DFT results

GGA-PBE predicts that TaNbV2O10 (space group Amm2) has a harmonic mean of the directional hole effective masses of 1.829 m₀.

GGA-PBE predicts that ordered Sn0.4Si0.6 (space group Imm2) (+0.75% shear strain between [100] and [001]) has a DOS near EF (about ±0.2 eV) of 0.074 states/eV per atom, an E_strain of 0.208 meV atom⁻¹ and a τ of 0.336 GPa.

GFN1-xTB (tight binding) predicts that B3N2P (space group Cm) (-2.4% uniaxial strain along [010]) (remark: doubtful) has a harmonic mean of the directional hole effective masses of 0.653 m₀.

GGA-PBEsol predicts that AlCuTe2 (space group I-42d) has a volume per atom of 26.9 Å3/atom.

EAM (force field) predicts that Co2Fe3Ni (space group P4/mmm) (+0.5% biaxial strain in the (100) plane) has an E_strain of 0.181 meV atom⁻¹ and a mean biaxial stress (tension positive) of 0.502 GPa.

GGA-PBE gives O2V (space group Fm-3m) a volume per atom of 9.0 Å3/atom. As measured, O2V (P21/c) has a volume of 9.84 Å³/atom (diffraction).

GGA-PBE predicts that BiCl6Cs2K (space group Fm-3m) has a calculated energy gap of 3.95 eV. Experimentally, it has an optical gap of 3.35 eV (powder, diffuse reflectance).

LDA gives Al2CaS4 (space group Fd-3m) a CBM effective mass of 0.51 m₀.

GGA-PBE gives an isolated sheet of ordered GeSe0.25S1.75 (on the lattice of Sn4SeS7) a CBM effective mass of 0.38 m₀.

PET-MAD-S 1.6 (machine-learned potential) predicts that Zn4SSe2Te (space group Pm) has a softest optical mode frequency at q = 0 (negative if unstable) of 49.78 cm^-1.

r²SCAN gives LiNaNb2O6 (space group R3) (-1% biaxial strain in the (0001) plane) a harmonic mean of the directional hole effective masses of 2.368 m₀.

LDA predicts that ordered Mo0.75W0.25S2 (space group Imm2) (+1.5% uniaxial strain along [100], other dimensions held) (remark: doubtful) has a CBM effective mass of 0.58 m₀.

LDA gives HfN (space group P63/mmc) an enthalpy of formation of -2.39 eV/atom. As measured, HfN (NaCl type, Fm-3m) has a formation enthalpy of -369.4 kJ/mol.

PBE+U gives F12NNi3 (space group Im-3m) a largest local spin magnetic moment μ_spin of 1.700 μ_B.

LDA gives ordered Ga0.5Al0.5N (space group Pm) a volume per atom of 10.7 Å3/atom.

r²SCAN+rVV10 predicts that GaS (space group P63mc) (+3.38% shear strain between [1-100] and [11-20]) has a CBM effective mass of 0.47 m₀.